NaAgSe (P4/nmm), neutral Na vacancy, 24-atom cell by r²SCAN -> theoretical largest Eg near the Fermi energy 0.683 eV, theoretical ε(lowest unoccupied) − ε(highest occupied) 0.000 eV
tetragonal BaO2 (I4/mmm), (001) surface, 3.4 Å film by PBE -> theoretical minimum direct band gap 2.805 eV
SnGeSi2O8 (Cmmm) by PBEsol -> a 6.146 Å, lattice constant b 6.301 Å, cell length c 5.753 Å
Cd4S3Se (Cm, No. 8) by PBEsol -> mean Cd–neighbor distance (4 nearest neighbors) 2.555 Å
SrZn2N2 (P2/m, No. 10) by PBEsol -> theoretical band gap 0.00 eV; vs measured: SrZn2N2 (P-3m1): band gap = 1.6 eV (powder)
HfTe2 (P-3m1, No. 164), two-dimensional crystal, 1L by revPBE -> WF 4.59 eV
In4Ga2PNAs4 (C222) by PET-MAD-S 1.6 (machine-learned potential) -> isotropic shear modulus μ (Hill approximation) 34.27 GPa, Young's modulus E in the Hill approximation 88.12 GPa, Γ-point frequency of the computational cell's topmost phonon branch 456.5 1/cm, mixing energy relative to In2GaPAs2 and In2GaNAs2 in the I-4m2 structure -2.775 meV atom⁻¹
Ti3SiC4 (P-43m) by PBEsol -> formation energy from the elements -0.05 eV atom⁻¹